Within DFT-r2SCAN, tetragonal La₂ScSnN (P4/mmm) (on the lattice of La2YSnN) is found to have a mean distance to the nearest neighbour of 2.693 Å and a mean distance from the Sc site to its 2 nearest neighbours of 2.416 Å.
Within PET-OMat-S+D3(BJ) (machine-learned potential), monoclinic CsRbIn₂Br₆ (Cm) is found to have a volume of 41.7 Å³ per atom.
Within rev-vdW-DF2, 2H-SnS2 (P-3m1) (-2% uniaxial strain along [1-100]) is found to have a lowest optical phonon at the zone centre (negative if imaginary) of 193.6 cm⁻¹, a mean lattice thermal conductivity at 300 K of 10.21 W/(m K), a lattice thermal conductivity across the c axis at 300 K of 14.03 W/(m K), a lattice thermal conductivity along the c axis at 300 K of 2.549 W/(m K) and a mean lattice thermal conductivity at 300 K with a single isotope of each element of 10.42 W/(m K). Experimentally, SnS2 (P-3m1) has a thermal conductivity of 3.45 W/(m K) (nanostructure, 16 nm, in the basal plane, 295 K, microfabricated thermoelectric measurement platform).
Within DFT-HSE06, tetragonal In₂Au₄AsBi (I4/mmm) (remark: doubtful: it relaxed to a cell whose proportions differ from the given one's by over 8%) is found to have a volume of 22.7 Å³ per atom.
rhombohedral Ba₂AuAs (R3̄m) was studied in DFT-PBEsol, where its bulk modulus equals 28 GPa.
monoclinic InHF₂ (C2/m) was studied in DFT-HSE06, where its calculated band gap equals 3.25 eV.
NaBrF2 (P63/mmc) (on the lattice of NaClF2) was studied in DFT-PBEsol (remark: without LO-TO splitting), where its highest zone-center phonon frequency equals 548 cm⁻¹.
Within DFT-PBEsol, rhombohedral Li₂NaInCl₆ (R3) (on the lattice of Li2AgInCl6) is found to have a lowest optical phonon at the zone centre (negative if imaginary) of 90.78 cm⁻¹, a mean electronic relative permittivity of 3.176, a long-wavelength refractive index (mean over directions) of 1.782 and a birefringence (extraordinary less ordinary index) of -0.006.
Within DFT-PBEsol, LiSnAs (P63mc) is found to have a volume of 21.6 Å³ per atom.
Within DFT-r2SCAN, tetragonal InHCl (I4/mmm) (at 6 GPa) is found to have a lowest optical phonon at the zone centre (negative if imaginary) of 38.55 cm⁻¹.
hexagonal Ti₃Mo₃Ge₂Si (P6̄2m) (+1% uniaxial strain along [0001]) was studied in DFT-r2SCAN, where its lattice constant a equals 6.975 Å, its lattice constant c equals 3.306 Å, its density equals 7.210 g/cm³, its mean distance to the nearest neighbour equals 2.562 Å, its shortest distance from Ge to its first shell of neighbours equals 2.619 Å and its longest distance from Ge to its first shell of neighbours equals 2.730 Å.
rhombohedral Sr₃Ca₃PbS₈ (R3̄m) was studied in rev-vdW-DF2, where its volume equals 26.7 Å³ per atom.